Q: What does CAM-B3LYP give for BaKSF (P4/nmm)?
A: The computed band gap is 6.64 eV.

Q: What does HSE06 give for ordered Sc0.25In0.75N (P-43m)?
A: The computed band gap is 2.08 eV.

Task: estimate the HISS result for Cr4Ti4C3N (I4mm).
Answer: computed band gap 0.00 eV

Q: What does rSCAN give for MoTaAs2 (Imm2) (under biaxial strain of +2% in the (100) plane, other dimensions fixed)?
A: The computed band gap is 0.00 eV.

Q: What does HSE06 give for Al6N4PAs (P3m1)?
A: The computed band gap is 0.00 eV.

Task: estimate the r²SCAN+D3(BJ)-ATM result for ordered RuAl0.75In2.25 (P1) (+1.2% isotropic strain within the (001) plane) (remark: doubtful: the gap is so narrow that the bands may be crossed or inverted).
Answer: computed band gap 0.07 eV

Q: What does M05 give for TiSiO4 (P2/c)?
A: The computed band gap is 4.73 eV.

Task: estimate the HSE06 result for Li3N (Pm-3m) (+2% axial strain in the [001] direction).
Answer: computed band gap 1.64 eV
When unstrained Li3N (hexagonal alpha-Li3N, P6/mmm) is measured, the band gap is 2.18 eV (single crystal, optical measurement).

Task: estimate the HSEsol+SOC result for LaAgZn2 (Fm-3m).
Answer: computed band gap 0.00 eV

Q: What does optPBE-vdW give for AgZnPt2La (F222)?
A: The computed band gap is 0.00 eV.

Q: What does RS-DDH give for ZnTe?
A: The computed band gap is 2.13 eV.
In experiments on ZnTe (F-43m), the band gap is 2.25 eV (sphalerite, at Γ).

Q: What does HSE06 give for wurtzite GaP (P63mc) (under biaxial strain of +3.6% in the (10-10) plane, other dimensions fixed)?
A: The computed band gap is 1.88 eV.
As measured, GaP (wurtzite, P63mc) has a band gap of 2.13 eV (nanostructure, 4 K).